Computed values

| Compound | Symmetry | System | Functional | Remark | Result | lab value |
|---|---|---|---|---|---|---|
| cubic Zn4MoHf | F-43m, cubic | - | DFT (PBEsol) | - | ΔHf -0.18 eV per atom | - |
| rhombohedral PbB2ZrS6 | R-3, rhombohedral | - | SevenNet-l3i5 (machine-learned potential) | - | Hill-averaged shear modulus GH 17.06 GPa; polycrystalline Young's modulus (Hill) 45.20 GPa; elastic stiffness constant C11 87.01 GPa; elastic stiffness constant C12 37.92 GPa; elastic stiffness constant C13 30.58 GPa; elastic stiffness constant C33 43.78 GPa | - |
| monoclinic ordered Ta0.5Nb0.5PtPd4 | C2/m, monoclinic | - | r2SCAN+SOC | - | ΔHf -0.44 eV per atom | - |
| orthorhombic ordered Si0.5Sn0.5 | Amm2, orthorhombic | - | rev-vdW-DF2 | - | computed energy gap 0.00 eV | - |
| hexagonal InTi4C2P | P-6m2, hexagonal | - | OFR2 | - | cell volume per atom 13.7 Å³/atom | - |
| rhombohedral PbBaS2 | R-3m, rhombohedral | - | WC | - | cell volume per atom 29.0 Å³/atom | - |
| BaMgPd2 | R-3m | - | SOGGA | - | ΔHf -0.47 eV per atom | - |
| monoclinic W10ScY | C2/m, monoclinic | - | r2SCAN meta-GGA | - | cell volume per atom 16.8 Å³/atom | - |
| RbK2LaBr6 | R3 | +1% biaxial strain in the (0001) plane, other dimensions held | WC | - | energy relative to the unstrained structure 0.875 meV per atom; average in-plane stress (tensile positive) 0.336 GPa | - |
| zinc-blende CdSe | F-43m | +3% uniaxial strain along [110], other dimensions held | bond-order (force field) | without LO-TO splitting | highest Γ-point phonon frequency 218 cm⁻¹ | unstrained CdSe (zincblende, F-43m): zone-centre TO phonon = 169 cm⁻¹ (300 K) |
| Al3P2Sb | I-4m2 | +2% biaxial strain in the (001) plane, other dimensions held | HSEsol | - | computed smallest valence-to-conduction band gap at the same k-point 1.800 eV | - |
| rhombohedral SnIn2CdO6 | R3, rhombohedral | - | r2SCAN+D3(BJ) | - | cell volume per atom 12.7 Å³/atom | - |
| monoclinic SnPb2MgS4 | C2/m, monoclinic | at 3 GPa | r2SCAN meta-GGA | - | lowest Γ-point phonon frequency excluding acoustic modes (imaginary reported as negative) 53.80 cm⁻¹ | - |
| rhombohedral Ag3Cs3P2 | R-3m, rhombohedral | - | PET-OMAD-S (machine-learned potential) | - | cell volume per atom 30.1 Å³/atom | - |
| tetragonal Cu4Pd | I4/m, tetragonal | - | PET-OMat-S (machine-learned potential) | without LO-TO splitting | highest Γ-point phonon frequency 218 cm⁻¹ | - |
| hexagonal PbMn3 | P63/mmc, hexagonal | - | r2SCAN meta-GGA | - | density of electronic states g(E) within roughly 0.2 eV on either side of the Fermi level 0.680 states/eV per atom; degree of spin polarisation around EF -57.68 %; highest spin magnetic moment among all atomic sites 4.060 μ_B | - |
| SnGeSi | P-3m1 | +1.5% biaxial strain in the (0001) plane | GFN1-xTB (tight binding) | - | energy relative to the unstrained structure 3.818 meV per atom; average in-plane stress (tensile positive) 1.534 GPa | - |
| trigonal Al3N2Sb | P3m1, trigonal | - | DFT (PBEsol) | - | lowest Γ-point phonon frequency excluding acoustic modes (imaginary reported as negative) -40.55 cm⁻¹ | - |
| palmierite-type V2Sr3O8 | - | biaxial ε∥ = -3.6%, (0001) plane | r2SCAN meta-GGA | without LO-TO splitting | highest Γ-point phonon frequency 920 cm⁻¹ | - |
| YRhIn2 | Cmcm | +0.8% biaxial strain in the (100) plane | CHGNet 0.3.0 (machine-learned potential) | - | cell volume per atom 22.3 Å³/atom | - |
| rhombohedral As4S3 | R-3m, rhombohedral | at 1.5 GPa | rVV10 | without LO-TO splitting | highest Γ-point phonon frequency 309 cm⁻¹ | As4S3 (Pnma) at ambient pressure: highest zone-centre phonon = 368 cm⁻¹ (Raman) |
| tetragonal CoMo | P4/mmm, tetragonal | biaxial ε∥ = +2%, (001) plane | PET-OMat-S (machine-learned potential) | - | cell volume per atom 13.2 Å³/atom | - |
| monoclinic Al4BAs3Sb2 | Cm, monoclinic | - | DFT (PBEsol) | doubtful | ε(0) 12.7 | - |
| rhombohedral ordered In0.2Al0.8P0.8As0.2 | R3m, rhombohedral | -2% [1-100] uniaxial strain | HSE06 hybrid DFT | - | computed energy gap 1.66 eV | - |